Computed values

[DFT-r2SCAN] P2S [No. 44]: mean atomic volume = 25 A^3/atom
[DFT-r2SCAN] Cu2PdYb2Zn4 [No. 12]: calculated energy band gap = 0.0 eV
[DFT-r2SCAN] In2K2O6Pb [No. 12]: magnetic moment per atom = 0.0 Bohr magnetons per atom
[DFT-HSE06] AgCu2PSe4 [No. 31]: calculated minimum direct energy gap = 1.39 eV
[phonons alone in PBEsol, at 300 K] Bi2InLa [No. 63]: 300 K mean free path of conduction electrons = 8.9 nm
[r²SCAN+rVV10] Ga2O6Ti7 [No. 12]: ωp (maximum over directions) = 2.51 eV, plasma frequency spread Δωp (max − min) = 1.45 eV
[r²SCAN+D4] Al2Br2GaSe3 [No. 164]: magnetic moment per atom = 0.0 Bohr magnetons per atom
[DFT-r2SCAN] MnP-type GePt: volumetric mass density = 13.54 g/cm3, decomposition energy (negative if stable) = -32 meV atom⁻¹, cohesive energy Ec = 5.25 eV atom⁻¹, total DOS at the Fermi energy = 0.24 per eV per atom
[DFT-r2SCAN] Mg2Si2Sr [No. 139]: line resistivity at 8 nm linewidth and 300 K (square cross-section, r2SCAN) = 75.6 μΩ cm
[r²SCAN+rVV10] Tl2ZnTe2 [Ibam]: total (electronic + ionic) dielectric constant = 25
[DFT-r2SCAN] ZrCu2P2 [P-3m1]: mean atomic volume = 15 A^3/atom
[r²SCAN+rVV10] MgZr2CF4 [R-3m]: calculated energy band gap = 0.0 eV
[DFT-r2SCAN] BeCo4GaSi2 [No. 123]: magnetic moment per atom = 0.0 Bohr magnetons per atom
[r²SCAN+rVV10 with independent particles and HSE06's gap, at long wavelengths] Al2GeMgSb4 [No. 82]: long-wavelength birefringence in the independent-particle approximation = 0.061, independent-particle refractive index in the long-wavelength limit = 3.46
[DFT-HSE06] FePS [No. 14]: calculated minimum direct energy gap = 1.59 eV
[r²SCAN+D4] AgC4N3 [No. 46]: calculated energy band gap = 3.7 eV
[DFT-r2SCAN] La3O7Sb [No. 63]: total (electronic + ionic) dielectric constant = 30
[DFT-r2SCAN] Cd7Sc [No. 63]: volumetric mass density = 8.06 g/cm3, decomposition energy (negative if stable) = -8 meV atom⁻¹, cohesive energy Ec = 1.57 eV atom⁻¹, total DOS at the Fermi energy = 0.42 per eV per atom
[DFT-r2SCAN] AgLaTe2 [No. 113]: formation energy per atom = -1.2 eV atom⁻¹
[r²SCAN+D4] HOY [No. 62]: mean atomic volume = 12 A^3/atom
[r²SCAN+rVV10] Na2Ta3O6 [P-62m]: width of the transparency window above the lowest plasmon = 1.89 eV, spectral bandwidth of optical hyperbolicity = 0.73 eV, C* (CIE L*C*h) = 8, CIELAB L* = 48, a* = 0.00, yellowness (b*) = -8
[r²SCAN with independent particles and r²SCAN's gap, where absorption reaches 1 per μm] monoclinic NiP2 (remark: by direct transitions alone, 0.05 eV above the indirect gap): optical absorption edge taken at α = 1 μm⁻¹ = 0.54 eV
[DFT-r2SCAN] B2Rh2Sc [No. 144]: mean atomic volume = 12 A^3/atom
[the Wannier-Mott model (on r²SCAN's masses and permittivity)] MoSe2 [No. 187]: effective Bohr radius of the Mott-Wannier exciton = 10.1 Å, exciton binding energy in the hydrogenic Wannier model = 0.072 eV
[DFT-r2SCAN] PaScTc2 [No. 225]: formation energy per atom = -0.4 eV atom⁻¹
[crystal optics for second-harmonic generation (r²SCAN+rVV10's bands, shifted to HSE06's gap)] B2H2O5Sn [No. 8], wavelength: 1064: birefringence at a wavelength of 1064 nm = 0.045, minimum phase-matchable second-harmonic wavelength λSH = 433 nm
[DFT-r2SCAN] B2 RuZr [No. 221]: mean atomic volume = 17 A^3/atom; vs experiment: volume 17.21 Å³/atom (diffraction)
[DFT-HSE06] ordered Ga0.5Al0.5Te [No. 160]: calculated energy band gap = 1.4 eV
[r²SCAN+rVV10] PtPo2 [P-3m1]: formation energy per atom = -0.3 eV atom⁻¹
[DFT-PBEsol] Al4Ge2LaLi [No. 166]: calculated energy band gap = 0.0 eV
[r²SCAN+rVV10] tetragonal scheelite BiO4V: formation energy per atom = -2.2 eV atom⁻¹
[r²SCAN, for the best-conducting or the mean polarisation] Sb3SnTi2 [No. 42]: lowest plasmon energy (best-conducting or mean polarization) = 17.01 eV